DFT results

PBEsol predicts that ordered Ba<sub>0.75</sub>Sr<sub>0.25</sub>SnO<sub>3</sub> (Im-3m) has a cell volume per atom of 14 Å³ per atom.

LDA predicts that the ScNbSi<sub>2</sub> (010) surface (Pmc2<sub>1</sub>) (5.2 Å thick film) has a density of states within about 0.2 eV of the Fermi energy of 0.985 states/eV per atom.

PBE predicts that ordered CdSe<sub>0.75</sub>S<sub>0.25</sub> (Pm-3m) has a bulk modulus B of 64 GPa.

PBE predicts that YNbO<sub>4</sub> (P2<sub>1</sub>) has a harmonic average of the effective mass of holes over crystal directions of 1.998 m_0.

PET-OMat-S (machine-learned potential) predicts that the (010) surface of PdNiGeSi (Pmn21) (17.1 Å film) has a surface formation energy of 1.2 J m-2.

r2SCAN predicts that the (10-10) surface of MoAl5 (P6322) (4.3 Å film) has a WF of 4.5 eV.

rev-vdW-DF2 gives the (11-20) surface of MoP (P-6m2) (8.1 Å film) a WF of 4.9 eV.

PBE+D3(BJ) gives an ultrathin sheet of GeCrTe<sub>3</sub> (R-3) (number of layers: 1) a cleavage energy of 0.4 J m-2.

PBE predicts that substitutional Sn on the Mo site (SnMo) in ordered W<sub>0.5</sub>Mo<sub>0.5</sub>N (P6<sub>3</sub>/mmc) (12.5% Sn doping) has a density of states within about 0.4 eV of the Fermi energy of 0.424 states/eV per atom.

PBE+D3(BJ) gives Hf<sub>2</sub>ZrSe<sub>6</sub> (P-31m) a cell volume per atom of 24 Å³ per atom.

LDA gives the IrNiSi<sub>2</sub> (100) surface (Pmn2<sub>1</sub>) (3.5 Å thick film) a surface formation energy of 2.4 J m-2.

PBE gives a neutral Te vacancy (site 4 of 4) in Ge7S2SeTe4 (Cm) (42-atom cell) a mean radial shift ⟨Δr⟩ of the defect's first neighbours (negative if inward) of -0.189 Å and a maximum host-atom displacement of 1.004 Å.

PBEsol gives an ultrathin sheet of ordered Sb<sub>2</sub>S<sub>1.5</sub>Te<sub>1.5</sub> a cell length a of 4.041 Å, a b of 6.976 Å and a thickness excluding van der Waals radii of 7.192 Å.

PET-OMAD-S (machine-learned potential) predicts that ordered Cd<sub>0.5</sub>Zn<sub>0.5</sub>Se<sub>0.75</sub>Te<sub>0.25</sub> (Cm) has a heat of formation of -0.5 eV/atom.

PBE gives Ir2AlSi2 (P-3m1) a density of states within about 0.4 eV of the Fermi energy of 0.224 states/eV per atom.

LDA gives substitutional Zn on the Pd site (ZnPd) in L11 PdPt (1 out of 16) (remark: doubtful) an energy of substitution of -1.4 eV.

rSCAN gives ZrSi<sub>3</sub>O<sub>8</sub> (Cmmm) a theoretical lowest direct bandgap of 3.513 eV.

PET-OMAD-S (machine-learned potential) gives the wurtzite CdS (11-20) surface (P6<sub>3</sub>mc) (6.2 Å thick film) a surface formation energy of 0.4 J m-2.

PBEsol gives Na2ZnGeO4 (C2221) a m<sub>e</sub>* of 0.36 m_0.

CHGNet 0.3.0 (machine-learned potential) predicts that reidite-type HfSiO<sub>4</sub> has a cell volume per atom of 10 Å³ per atom. Experiment gives HfSiO4 (I41/amd) a volume of 10.73 Å³/atom (diffraction).

r2SCAN predicts that substitutional Sb on the Ge site (SbGe) (next to 3 Si and 1 Sn) in SnSi<sub>2</sub>Ge<sub>3</sub> (P3m1) (16.7% Sb doping) has a density of states within about 0.4 eV of the Fermi energy of 0.267 states/eV per atom.

LDA gives GeBiSbTe4 (No. 160) (remark: without LO-TO splitting) a highest phonon wavenumber at q = 0 (without LO–TO splitting) of 168 1/cm.

HSE06 gives SiGe (Pnma) (remark: doubtful: the step to a band edge, which was taken from another method's bands, may not hold here) a theoretical band gap of 0.9 eV. When Si0.5Ge0.5 (alloy, amorphous) is measured, the optical gap is 1.43 eV (film, hydrogenated a-Si,Ge:H, about 50 at.% Ge, magnetron sputtered, Tauc plot).

B3LYP gives I substituting for S in antifluorite Rb2S (Fm-3m) (12.5% I) (remark: doubtful: the k-mesh, or the interpolation on it, may be too coarse) a theoretical largest E<sub>g</sub> near the Fermi energy of 2.230 eV, a theoretical HOMO-LUMO gap of 0.000 eV, a total magnetic moment per cell of 1 Bohr magnetons and a largest single-site spin moment (m<sub>max</sub>) of 0.009 Bohr magnetons.